When the (010) facet of Cu2GeSe3 (copper germanium selenide) [Cc] (11.8 Å thin film) is calculated with SCAN, the theoretical band gap is 0.26 eV. As measured, bulk Cu2GeSe3 (Cc) has a band gap of 0.81 eV (300 K, optical absorption edge).
When a free-standing 2D crystal of TiPI [P3m1] (1-layer) is calculated with LDA, the E_form is -0.73 eV atom⁻¹.
When a trigonal tellurium(0001) slab [P3121] (6.0 Å thin film) is calculated with MACE-MPA-0 (machine-learned potential) (remark: doubtful), the specific surface energy is 0.27 J/m².
We ran LDA on an InGa2Al2Sb5(11-20) slab [R3m] (8.9 Å thin film) and found that its ionization potential is 4.85 eV.
When YLuSc2O6 [R3] is calculated with SevenNet-0 (machine-learned potential), the incompressibility is 128 GPa.
When an antifluorite lithium sulphide(111) slab (16.5 Å thin film) is calculated with PBE, the ionization potential is 4.63 eV.
We ran PBE on the (100) surface of PbSiO4 [Pmn21] (4.5 Å film) and found that its theoretical band gap is 0.00 eV.
When Ga-site Cd (CdGa) (site 2 of 2) in Ga2AlInO6 [R3] (substitution level 1/8) is calculated with PBE, the total spin magnetic moment of the cell is 1 Bohr magnetons and the maximum local spin moment is 0.067 Bohr magnetons.
When As substituting for S (site 2 of 3) in ZrTiS3Se [P3m1] (1 in 12) is calculated with r2SCAN+D3(BJ), the unit-cell parameter a is 3.567 Å, the c is 11.62 Å, the mean dopant-site bond length (CN = 3) is 2.650 Å and the relative change in volume per atom is -0.872 %.
When a free-standing 2D crystal of Bi3Se4 is calculated with PBE, the WF is 4.55 eV.
We ran MACE-MPA-0+D3(BJ) (machine-learned potential) on an YSc2In3N6(100) slab [C2/m] (14.7 Å thin film) and found that its specific surface energy is 2.42 J/m².
We ran MACE-MPA-0 (machine-learned potential) on Hf6ZrSnO16 [Amm2] and found that its average volume per atom is 11.5 Å3/atom.
When a neutral Zn monovacancy (VZn) (site 1 of 5) in Mg2Zn5O7 [R3m] (relative to the pure elements, supercell of 42 atoms) is calculated with PET-OMat-S (machine-learned potential), the E_f is 5.26 eV.
When HfZr3Se2S6 [C2] is calculated with PET-OMAD-S (machine-learned potential) (remark: doubtful: the cell and its end members may not have kept one structure), the mixing enthalpy with respect to C222 HfZr3S8 and C222 HfZr3Se8 is 10.97 meV per atom.
When a film, in (0001) orientation, of Fe (iron) (t ≈ 10 Å, outermost Fe atoms replaced with Ni) is calculated with PBE (remark: doubtful), the net spin moment is 0.60 μB/atom.
We ran PBEsol on In2PSb [R3m] and found that its density of states N(E) averaged over approximately EF ± 0.4 eV is 0.064 states/eV per atom.
When a Hf2CH(11-20) slab [R-3m] (9.8 Å thin film) is calculated with PBE, the WF is 3.38 eV.
When the neutral Mg self-interstitial (Mg_{i}) in MgCdZn2O4 [Pm] (relative to the pure elements, supercell of 32 atoms) is calculated with PBEsol, the E_f is -1.34 eV.
When ScGaO3 [R32] is calculated with r2SCAN, the electron effective mass is 0.48 mₑ.
When Ti3GeO8 [Immm] is calculated with rigid-ion Morse (force field), the average volume per atom is 10.2 Å3/atom.
When Pb6SSe5 [P2/m] is calculated with PBE, the unit-cell parameter a is 7.577 Å, the unit-cell parameter b is 4.372 Å, the c is 10.71 Å and the interaxial angle β in the conventional cell is 90.06 deg.
When a L12 AlCu3(111) slab (4.3 Å thin film) is calculated with PBEsol (remark: doubtful), the density of states N(E) averaged over approximately EF ± 0.2 eV is 0.435 states/eV per atom.
We ran r2SCAN on the (11-20) surface of NaMoO2 [R-3m] (5.6 Å film) and found that its ionization potential is 2.05 eV.
When a zinc-blende indium(III) phosphide(110) slab [F-43m] (6.3 Å thin film) is calculated with HSE06@PBE, the ionization potential is 5.62 eV. Measurements on the (110) surface of InP (F-43m) find an ionisation energy of 5.85 eV ((110) face, photoemission).